DFT results

With GGA-PBEsol, we obtain for GaIn₂ScO₆ (R3) (-2% uniaxial strain along [1-100]) a unit cell dimension c of 14.28 Å, a density ρ of 6.334 g/cc, a nearest-neighbor distance averaged over all atoms of 2.020 Å, a min. Sc–1NN distance of 2.036 Å, a longest Sc–X distance (X = first-shell neighbor) of 2.186 Å and a mean transverse normal strain of 0.694 %. Calculations on h-BN (P6₃/mmc) (+0.5% uniaxial strain along [1-100]) with rev-vdW-DF2 yield a unit cell dimension c of 6.549 Å, a density ρ of 2.298 g/cc, a nearest-neighbor distance averaged over all atoms of 1.451 Å, a min. N–1NN distance of 1.451 Å, a longest N–X distance (X = first-shell neighbor) of 1.455 Å and a mean transverse normal strain of -0.042 %. Experiment gives unstrained BN (hexagonal (h-BN), P63/mmc) a = 2.504, c = 6.661 Å. Experiment gives unstrained BN (hexagonal, P63/mmc) a density of 2.25 g/cm³ (theoretical). Calculations on CrTiCN (P4/mmm) (-1% uniaxial strain along [100]) with LDA (remark: not the ground state) yield a unit cell dimension c of 4.058 Å, a density ρ of 5.984 g/cc, a nearest-neighbor distance averaged over all atoms of 2.029 Å, a min. C–1NN distance of 2.029 Å, a longest C–X distance (X = first-shell neighbor) of 2.075 Å and a mean transverse normal strain of 0.250 %. Calculations on B2NSb (P-6m2) with rev-vdW-DF2 (remark: doubtful) yield a unit cell dimension c of 6.414 Å. Calculations on double perovskite MoMgSr₂O₆ (I4/m) (-2.4% uniaxial strain along [100]) with GGA-PBEsol yield a unit cell dimension c of 8.011 Å, a density ρ of 5.410 g/cc, a nearest-neighbor distance averaged over all atoms of 2.051 Å, a min. Mo–1NN distance of 1.901 Å, a longest Mo–X distance (X = first-shell neighbor) of 1.926 Å and a mean transverse normal strain of 0.613 %. When unstrained MoMgSr2O6 (I4/m) is measured, a = 5.571, c = 7.923 Å (298 K, neutron powder diffraction). With GGA-PBEsol, we obtain for tetragonal PbTiO3 (P4mm) (remark: doubtful) a unit cell dimension c of 4.188 Å and a min. O–1NN distance of 1.776 Å. Experiment gives PbTiO3 (P4mm) a = 3.904, c = 4.151 Å (tetragonal). With GGA-PBEsol, we obtain for AuInSe2 (P3m1) (remark: doubtful) a unit cell dimension c of 6.877 Å. With GGA-PBEsol, we obtain for Hf4CN2 (I-4m2) (-2.4% biaxial strain in the (100) plane) a unit cell dimension c of 8.887 Å, a density ρ of 13.90 g/cc, a nearest-neighbor distance averaged over all atoms of 2.178 Å, a min. N–1NN distance of 2.141 Å, a longest N–X distance (X = first-shell neighbor) of 2.302 Å and an ε_⊥ (normal to the (100) plane) of 1.941 %. Calculations on Cu₂H₂OS (Pm) (-1.6% uniaxial strain along [010]) with GGA-PBE (remark: doubtful) yield a unit cell dimension c of 4.474 Å. With r²SCAN, we obtain for ordered Mg₀.₅Zn₀.₅O (R3̄m) (+1.5% uniaxial strain along [11-20]) a unit cell dimension c of 29.25 Å, a density ρ of 5.273 g/cc, a nearest-neighbor distance averaged over all atoms of 2.099 Å, a min. O–1NN distance of 2.089 Å, a longest O–X distance (X = first-shell neighbor) of 2.155 Å and a mean transverse normal strain of -0.368 %. Calculations on Ba2Zn3As2O2 (I4/mmm) (+1.5% biaxial strain in the (100) plane) with GGA-PBEsol yield a unit cell dimension c of 19.81 Å, a density ρ of 6.321 g/cc, a nearest-neighbor distance averaged over all atoms of 2.424 Å, a min. O–1NN distance of 2.054 Å, a longest O–X distance (X = first-shell neighbor) of 2.106 Å and an ε_⊥ (normal to the (100) plane) of -0.997 %. Experimentally, unstrained Ba2Zn3As2O2 (I4/mmm) has c = 19.713 Å. Calculations on ZnP4 (P41212) (+2.4% uniaxial strain along [100]) with GGA-PBEsol yield a unit cell dimension c of 14.33 Å, a density ρ of 3.505 g/cc, a nearest-neighbor distance averaged over all atoms of 2.249 Å, a min. Zn–1NN distance of 2.502 Å, a longest Zn–X distance (X = first-shell neighbor) of 2.781 Å and a mean transverse normal strain of -0.643 %. In experiments on unstrained ZnP4 (P41212), a = 5.015, c = 14.54 Å. With GGA-PBE, we obtain for InGaAl2O6 (R3) (-3% biaxial strain in the (10-10) plane) a unit cell dimension c of 13.17 Å, a density ρ of 5.689 g/cc, a nearest-neighbor distance averaged over all atoms of 1.909 Å, a min. O–1NN distance of 1.855 Å, a longest O–X distance (X = first-shell neighbor) of 2.349 Å and an ε_⊥ (normal to the (101̄0) plane) of 2.461 %. With r²SCAN, we obtain for RhHf₂ (I4/mcm) (+2% biaxial strain in the (100) plane) a unit cell dimension c of 5.776 Å, a density ρ of 13.01 g/cc, a nearest-neighbor distance averaged over all atoms of 2.746 Å, a min. Rh–1NN distance of 2.746 Å, a longest Rh–X distance (X = first-shell neighbor) of 2.888 Å and an ε_⊥ (normal to the (100) plane) of -2.723 %. Calculations on PbSnS2 (P4mm) with rev-vdW-DF2 (remark: doubtful) yield a unit cell dimension c of 4.071 Å. Calculations on CoPtO₂ delafossite (-0.75% biaxial strain in the (11-20) plane) with GGA-PBEsol yield a unit cell dimension c of 17.57 Å, a density ρ of 11.89 g/cc, a nearest-neighbor distance averaged over all atoms of 1.901 Å, a min. Pt–1NN distance of 1.975 Å, a longest Pt–X distance (X = first-shell neighbor) of 1.975 Å and an ε_⊥ (normal to the (112̄0) plane) of 0.674 %. When unstrained CoPtO2 (delafossite 3R, R-3m) is measured, c = 17.808 Å (300 K, hexagonal setting, x-ray diffraction). With GGA-PBEsol, we obtain for chalcopyrite InCuSe₂ (+0.8% biaxial strain in the (100) plane) a unit cell dimension c of 11.70 Å, a density ρ of 5.762 g/cc, a nearest-neighbor distance averaged over all atoms of 2.457 Å, a min. Cu–1NN distance of 2.403 Å, a longest Cu–X distance (X = first-shell neighbor) of 2.404 Å and an ε_⊥ (normal to the (100) plane) of -1.094 %. As measured, unstrained InCuSe2 (chalcopyrite, I-42d) has a = 5.78, c = 11.6 Å (300 K) and a density of 5.77 g/cm³. With PBE+D3(BJ), we obtain for O1-NiO₂ (P3̄m1) (-1.5% biaxial strain in the (0001) plane) (remark: doubtful) a unit cell dimension c of 4.451 Å. Calculations on Co₃Ru₃Nb₂ (P4̄m2) (-0.5% uniaxial strain along [100]) with GGA-PBEsol yield a unit cell dimension c of 7.422 Å, a density ρ of 10.68 g/cc, a nearest-neighbor distance averaged over all atoms of 2.607 Å, a min. Nb–1NN distance of 2.595 Å, a longest Nb–X distance (X = first-shell neighbor) of 2.672 Å and a mean transverse normal strain of 0.193 %. Calculations on ordered Sn₀.₅Ge₀.₅Se (R3̄m) (-0.75% uniaxial strain along [1-100]) with GGA-PBE yield a unit cell dimension c of 20.43 Å, a density ρ of 5.773 g/cc, a nearest-neighbor distance averaged over all atoms of 2.891 Å, a min. Sn–1NN distance of 2.998 Å, a longest Sn–X distance (X = first-shell neighbor) of 3.002 Å and a mean transverse normal strain of 0.210 %. With GGA-PBEsol, we obtain for Nb₂TaN₃ (P6̄m2) (+2% uniaxial strain along [11-20]) a unit cell dimension c of 8.566 Å, a density ρ of 10.51 g/cc, a nearest-neighbor distance averaged over all atoms of 2.208 Å, a min. Ta–1NN distance of 2.206 Å, a longest Ta–X distance (X = first-shell neighbor) of 2.226 Å and a mean transverse normal strain of -0.445 %. Calculations on 14H-SiC (P3m1) (-0.75% biaxial strain in the (10-10) plane) with GGA-PBE yield a unit cell dimension c of 35.16 Å, a density ρ of 3.212 g/cc, a nearest-neighbor distance averaged over all atoms of 1.886 Å, a min. C–1NN distance of 1.886 Å, a longest C–X distance (X = first-shell neighbor) of 1.894 Å and an ε_⊥ (normal to the (101̄0) plane) of 0.248 %. When unstrained SiC (P3m1) is measured, a = 3.08, c = 35.277 Å (diffraction). When unstrained SiC (α, P63mc) is measured, the density is 3190 kg/m³ (ceramic). Calculations on AuCu₂Ag (P3m1) (+1.2% biaxial strain in the (10-10) plane) with GGA-PBEsol yield a unit cell dimension c of 8.831 Å, a density ρ of 12.37 g/cc, a nearest-neighbor distance averaged over all atoms of 2.601 Å, a min. Ag–1NN distance of 2.708 Å and a longest Ag–X distance (X = first-shell neighbor) of 2.974 Å. With GGA-PBE, we obtain for In₃BiO₆ (R3) (+3% uniaxial strain along [11-20]) a unit cell dimension c of 14.85 Å, a density ρ of 7.567 g/cc, a nearest-neighbor distance averaged over all atoms of 2.190 Å, a min. In–1NN distance of 2.142 Å, a longest In–X distance (X = first-shell neighbor) of 2.358 Å and a mean transverse normal strain of -1.050 %. Calculations on Be₂NaBO₃F₂ (R32) with GGA-PBE (remark: doubtful) yield a unit cell dimension c of 17.70 Å. Calculations on ordered CdS₀.₅Se₀.₅ (R3̄m) with GGA-PBE (remark: doubtful) yield a unit cell dimension c of 19.43 Å. With GGA-PBE, we obtain for ordered Mg₀.₁₂₅Zn₀.₈₇₅O (R3m) (-1.5% biaxial strain in the (10-10) plane) a unit cell dimension c of 63.06 Å, a density ρ of 5.194 g/cc, a nearest-neighbor distance averaged over all atoms of 1.991 Å, a min. Mg–1NN distance of 1.978 Å, a longest Mg–X distance (X = first-shell neighbor) of 1.984 Å and an ε_⊥ (normal to the (101̄0) plane) of 1.571 %. Calculations on TlTe (I4/mcm) (-1% biaxial strain in the (100) plane) with GGA-PBE yield a unit cell dimension c of 6.138 Å, a density ρ of 8.131 g/cc, a nearest-neighbor distance averaged over all atoms of 3.284 Å, a min. Tl–1NN distance of 3.503 Å, a longest Tl–X distance (X = first-shell neighbor) of 3.825 Å and an ε_⊥ (normal to the (100) plane) of 1.068 %. When unstrained TlTe (I4/mcm) is measured, a = 12.961, c = 6.18 Å. When unstrained TlTe (tetragonal, I4/mcm) is measured, the density is 8.42 g/cm³. Calculations on tetragonal TiBaO₃ (P4mm) (+1% uniaxial strain along [100]) with r²SCAN yield a unit cell dimension c of 4.091 Å, a density ρ of 5.952 g/cc, a nearest-neighbor distance averaged over all atoms of 2.088 Å, a longest O–X distance (X = first-shell neighbor) of 2.012 Å and a mean transverse normal strain of -0.349 %. In the lab, unstrained TiBaO3 (tetragonal perovskite, P4mm) shows a = 3.99, c = 4.04 Å. In the lab, unstrained TiBaO3 (tetragonal, P4mm) shows a density of 5.9988 g/cm³ (single crystal, 298 K). Calculations on ordered Ga₀.₅Al₀.₅As₀.₅Sb₀.₅ (R3m) (+1% biaxial strain in the (10-10) plane) with GGA-PBEsol yield a unit cell dimension c of 20.70 Å, a density ρ of 4.665 g/cc, a nearest-neighbor distance averaged over all atoms of 2.524 Å, a min. As–1NN distance of 2.487 Å, a longest As–X distance (X = first-shell neighbor) of 2.533 Å and an ε_⊥ (normal to the (101̄0) plane) of -0.636 %. With LDA, we obtain for Al2CS (R3m) (+1% uniaxial strain along [11-20]) a unit cell dimension c of 17.84 Å, a density ρ of 2.700 g/cc, a nearest-neighbor distance averaged over all atoms of 2.019 Å, a min. C–1NN distance of 1.890 Å, a longest C–X distance (X = first-shell neighbor) of 2.010 Å and a mean transverse normal strain of -0.235 %. Calculations on LiNbO3-type ZnGeO₃ (R3c) (-1% biaxial strain in the (10-10) plane) with GGA-PBE yield a unit cell dimension c of 13.14 Å, a density ρ of 6.296 g/cc, a nearest-neighbor distance averaged over all atoms of 1.914 Å, a min. O–1NN distance of 1.888 Å, a longest O–X distance (X = first-shell neighbor) of 2.004 Å and an ε_⊥ (normal to the (101̄0) plane) of 0.738 %.